DFT results

GGA-PBEsol gives CoTi (space group P-3m1, #164) (on the lattice of CoAl) a net magnetization of 0.67 μB per atom.
PET-OMat-S+D3(BJ) (machine-learned potential) gives Bi3Sb3Se4Te5 (space group Cm) a modulus of rigidity (Hill average) of 16.99 GPa and a polycrystalline Young's modulus (Hill) of 43.62 GPa.
PET-OMat-S (machine-learned potential) predicts that Sr2NiMoO6 (space group I4/m) (+2% uniaxial strain along [100]) has a V/N of 12.7 Å3/atom. Experiment gives unstrained Sr2NiMoO6 (I4/m) a volume of 12.16 Å³/atom (diffraction).
HSE gives aluminum monoxycarbide (space group P-6m2, #187) a calculated direct gap Eg,dir of 2.949 eV.
HSEsol predicts that Cu6Hg3As4S12 (space group R3, #146) (-3% uniaxial strain along [0001], other dimensions held) has a calculated electronic band gap of 1.37 eV.
AM05 predicts that CoRuCu4 (space group P4/mmm, #123) has a total density of states (TDOS) at EF of 1.367 states/eV per atom, a spin polarization around the Fermi energy of -69.43 % and a largest single-site spin moment (m_max) of 1.322 Bohr magnetons.
DFT-LDA predicts that Bi2Pd (space group I4/mmm, #139) (-1.2% uniaxial strain along [110]) has a V/N of 23.9 Å3/atom. When unstrained Bi2Pd (I4/mmm) is measured, the volume is 24.46 Å³/atom (diffraction).
WC predicts that MnHg2Sn2 (space group Fmmm) has a net magnetization of 0.18 μB per atom.
GGA-PBE gives ZrTi3Si4 (space group Pm) a V/N of 15.7 Å3/atom.
r²SCAN gives MgZnCo2F10 (space group C2, #5) a ρ of 3.944 g/cm^3, an average nearest-neighbor distance ⟨dNN⟩ of 1.896 Å, a unit cell dimension a of 8.392 Å, a b-axis lattice constant of 6.102 Å, a unit-cell edge length c of 7.278 Å and an interaxial angle β in the conventional cell of 116.1 °.
optB88-vdW predicts that bcc silver has an avg. Fermi velocity vF of 14.03 10⁵ m/s, an elastic stiffness c11 of 81.15 GPa, an elastic stiffness c12 of 88.81 GPa and an elastic stiffness c44 of 52.99 GPa.
GGA-PBE gives In2PN (space group R3m, #160) (at 1 GPa) a unit cell dimension a of 3.860 Å, a unit-cell edge length c of 19.29 Å, a ρ of 5.497 g/cm^3, an average nearest-neighbor distance ⟨dNN⟩ of 2.288 Å and an average nearest-neighbor distance at the 4-coordinate N site of 2.277 Å.